Computed values

- Ga-I, under biaxial strain of -3% in the (001) plane: BLYP density of states within about 0.2 eV of the Fermi level 0.271 states/eV per atom, energy relative to the unstrained cell 9.622 meV/atom, mean in-plane stress, positive in tension -2.160 GPa
- CaPCl in I4mm: PET-OMat-S (machine-learned potential) (remark: without LO-TO splitting) highest zone-center phonon 365 cm-1
- wurtzite CdS in P63mc, +3% biaxial strain in the (0001) plane: CHGNet 0.3.0+D3(BJ) (machine-learned potential) (remark: without LO-TO splitting) highest zone-center phonon 228 cm-1 [experiment: CdS (F-43m): highest zone-centre phonon 246 cm⁻¹ (film, 4.1 nm, 100 K, in situ resonant Raman)]
- SiCO4 in C222_1, at a pressure of 5 GPa: SevenNet-l3i5 (machine-learned potential) volume 9.9 Å³/atom
- TiO2 in Pnma: DFT (LDA) volume 16.1 Å³/atom [experiment: TiO2 (P42/mnm): volume 10.41 Å³/atom (diffraction)]
- CdPTe3 in C2/m, under biaxial strain of +2.4% in the (001) plane: PBE+D3(BJ) longest distance from Cd to its first shell of neighbours 3.055 Å, strain normal to the (001) plane -1.297 %
- Mg3PAs in Cmme, under biaxial strain of -1% in the (100) plane: HSE06@PBE calculated smallest direct gap 1.405 eV
- hexagonal FeYO3 in P6_3/mmc, alternating spin-up and spin-down (0001) planes: DFT (PBEsol) largest spin moment on one atom 3.323 μB, energy relative to the ferromagnetic start -2.62 meV per Fe atom